L12 PtNi₃ in No. 221 / PET-OMat-S (machine-learned potential) (remark: without LO-TO splitting) / highest zone-center phonon 255 cm⁻¹
GeSiN2O in Cm, -1% biaxial strain in the (001) plane / HSE06@PBE / calculated smallest direct gap 5.284 eV
La2NiZnSb4 in P-4m2, at 2 GPa / DFT (PBEsol) / change in volume -2.581 %
CdMnTe₂ in No. 65, (100) in-plane biaxial strain of -1% / DFT (PBEsol) / largest spin moment on one atom 4.398 μB
ordered HgS₀.₅Te₀.₅ in No. 156, [0001] axis strained uniaxially by +1% / PET-OMat-S (machine-learned potential) / lowest optical phonon at the zone centre (negative if imaginary) 27.80 cm⁻¹
orthorhombic barium dibromide / PET-OMat-S+D3(BJ) (machine-learned potential) (remark: without LO-TO splitting) / highest zone-center phonon 133 cm⁻¹
Mo₄IrPt₂Ag in No. 25, (001) in-plane biaxial strain of +1.5% / DFT (PBE) / volume 15.8 Å³ per atom
Hf₂Zr₃VN₆ in No. 5 / DFT (PBE) (remark: doubtful: it includes the strain energy of another functional's geometry) / formation energy -1.79 eV per atom
ordered Sc₀.₅In₀.₅N in No. 123 / r²SCAN0 / calculated smallest direct gap 2.993 eV
Zr₂NbCN₂ in No. 164 / PET-OMat-S (machine-learned potential) / formation energy -1.25 eV per atom
gallium monophosphide, (110) in-plane biaxial strain of -1% / PW91 / volume 20.9 Å³ per atom; vs measured: unstrained GaP (F-43m): volume = 20.24 Å³/atom (diffraction)
NbW₂Si₆ in No. 69, [001] axis strained uniaxially by -1% / DFT (PBE) / density of states within about 0.2 eV of the Fermi level 0.269 states/eV per atom
Pb3Ge2Se5 in R-3m / PET-OMat-S (machine-learned potential) (remark: without LO-TO splitting) / highest zone-center phonon 166 cm⁻¹
gamma-TaNO, uniaxially strained by +1.6% along [001], zero transverse strain / MACE-MPA-0 (machine-learned potential) / energy relative to the unstrained cell 3.900 meV/atom / uniaxial stress, positive in tension 5.569 GPa
Al₃O₄ in No. 74 / DFT (PBE) / volume 9.8 Å³ per atom
Y₂MnCoO₆ in No. 187 / DFT (PBEsol) (remark: not the ground state) / density of states within about 0.2 eV of the Fermi level 0.444 states/eV per atom / spin polarisation near the Fermi level -71.06 % / largest spin moment on one atom 3.006 μB